First-principles data

Formula & Symmetry & System & Theory & Remark & Result & measured \\
\hline
CoCuZnAl & Cmm2, orthorhombic & - & PBEsol+DMFT & - & long-time d-shell moment in the paramagnet (maximum over sites) 0.305 Bohr magnetons; highest instantaneous on-site magnetic moment of the d electrons 1.335 Bohr magnetons; QP mass enhancement 1.444 & - \\
Pb₂HgSe₂Te & P3̄m1, trigonal & - & r²SCAN & - & computed direct band gap 0.977 eV & - \\
Ag₇Al & Fm3̄m, cubic & - & PET-OMat-S (machine-learned potential) & - & K_0 91 GPa & - \\
ScRhPt₂ & P4/mmm, tetragonal & - & LDA & - & volume 15 A^3/atom & - \\
Cr3Si-type Ti₃Pt & - & under biaxial strain of +1% in the (111) plane & HSE & - & computed energy band gap 0.0 eV & unstrained Ti3Pt (A15, Pm-3n): band gap 0 eV (a metal, no gap) \\
AgAlSe₂ & P4₂/m, tetragonal & - & HSE & without LO-TO splitting & highest phonon wavenumber at q = 0 (without LO–TO splitting) 440 1/cm & - \\
ScZr₄Cu & P4/mmm, tetragonal & - & r²SCAN & - & formation energy 0.0 eV per atom & - \\
MgSc₂HfO₆ & R3̄, rhombohedral & - & r²SCAN & - & hole conductivity effective mass (directional harmonic mean) 2.933 mₑ; Hill shear modulus 78.00 GPa; Young's modulus E in the Hill approximation 195.0 GPa; elastic stiffness c11 361.7 GPa; elastic stiffness c12 124.9 GPa & - \\
BaSrTa₄O₁₂ & P2/m, monoclinic & - & HSE & - & largest normal-mode wavenumber at the simulation cell's Brillouin-zone center 866.0 1/cm & - \\
Zr₂TiTe₆ & P3̄m1, trigonal & - & rVV10 & - & volume 30 A^3/atom & - \\
InCu₂Sn₄ & R3̄m, rhombohedral & under biaxial strain of -2% in the (112̄0) plane & r²SCAN & without LO-TO splitting & highest phonon wavenumber at q = 0 (without LO–TO splitting) 160 1/cm & - \\
CsRb₂LiF₄ & Imm2, orthorhombic & - & HSE & - & transverse elastic wave velocity in the polycrystal 1.475 km s⁻¹; Debye temperature derived from elastic moduli 179.7 K & - \\
Sc₂AlSiGe & Imm2, orthorhombic & - & GGA-PBEsol & - & formation energy -0.7 eV per atom & - \\
NbRuBi & F4̄3m, cubic & - & r²SCAN & - & min. optical phonon freq. at Γ (imag. as negative) 161.3 1/cm; average high-frequency dielectric constant 22.18; mean phonon thermal conductivity κ_ph at a temperature of 300 K 14.89 W/m·K; average κ_L at 300 K (isotopically pure) 15.10 W/m·K; orientationally averaged refractive index in the long-wavelength limit 4.709; birefringence n_∥ − n_⊥ relative to the optic axis 0.000 & - \\
Zr₂Sn₂PtS₁₀ & P3̄m1, trigonal & at 0.5 GPa & PET-OMat-S+D3(BJ) (machine-learned potential) & - & volume 21 A^3/atom & - \\
Ca2GeS3 & P-3m1 & - & B3PW91 & - & computed energy band gap 3.0 eV & - \\
wurtzite GaN & P63mc & +3% biaxial strain in the (10-10) plane & PBE0 & - & volume 12 A^3/atom & unstrained GaN (P63mc): volume 11.52 Å³/atom (diffraction) \\
Cs4H4SeS3 & Cm & - & GGA-PBEsol & - & volume 30 A^3/atom & - \\
Cd₆Te₅Se & Cm, monoclinic & - & r²SCAN & - & hole conductivity effective mass (directional harmonic mean) 0.235 mₑ; largest normal-mode wavenumber at the simulation cell's Brillouin-zone center 172.9 1/cm; formation energy referenced to the R3m phases of CdSe and CdTe 8.348 meV per atom & - \\
BaCaSn & Pnma & - & CAM-B3LYP+SOC & - & computed energy band gap 2.8 eV & - \\
ZnTlAsSe & R3m & - & GGA-PBEsol & - & DOS near E_F (about ±0.2 eV) 0.033 states/eV per atom; Hill shear modulus 21.91 GPa; Young's modulus E in the Hill approximation 57.66 GPa; elastic stiffness c11 87.20 GPa; elastic stiffness c12 38.17 GPa; elastic stiffness c13 31.46 GPa & - \\
LaPtNiAl & R3m, rhombohedral & - & HSE & - & formation energy -0.9 eV per atom & - \\
Nb2W3Mo4 & P-3m1 & - & HSE12s & - & volume 16 A^3/atom & - \\
IrRu & I4₁/amd, tetragonal & - & r²SCAN & - & computed energy band gap 0.0 eV & - \\
Cd₄Hg₂Se₂TeS₃ & C2, monoclinic & at 4 GPa & r²SCAN & without LO-TO splitting & highest phonon wavenumber at q = 0 (without LO–TO splitting) 300 1/cm & - \\
Cu₆ZnGa & P6̄m2, hexagonal & - & HSE & doubtful: it includes the strain energy of another functional's geometry & formation energy -0.1 eV per atom & - \\
paramontroseite VO2 & Pnma & +1% biaxial strain in the (001) plane & HSE & - & net spin moment 0.3 μB per atom & - \\
MgCu₂HfTe₄ & I4̄2m, tetragonal & - & r²SCAN & - & volume 30 A^3/atom & - \\
Sr₄SSe₃ & P4/mmm, tetragonal & - & DD-RSH-CAM & - & computed direct band gap 3.836 eV & - \\
corundum-type V₂O₃ & R3̄c, rhombohedral & uniaxially strained by +2.4% along [0001] & r²SCAN & - & DOS near E_F (about ±0.2 eV) 0.487 states/eV per atom; highest spin moment of any atom 1.661 Bohr magnetons; strain-induced change in total energy 4.024 meV per atom; uniaxial stress (+ tensile, − compressive) 5.705 GPa & unstrained V2O3 (R-3c): ordered moment 1.2 μB (for V) \\
SnO₂ & Pnma, orthorhombic & with the lattice vectors of TiO₂ & r²SCAN & - & static relative permittivity 8 & unstrained SnO2 (P42/mnm): static permittivity 12.5 \\
Ag₃SeF & R3, rhombohedral & - & GGA-PBEsol & - & electron effective mass 0.78 mₑ & - \\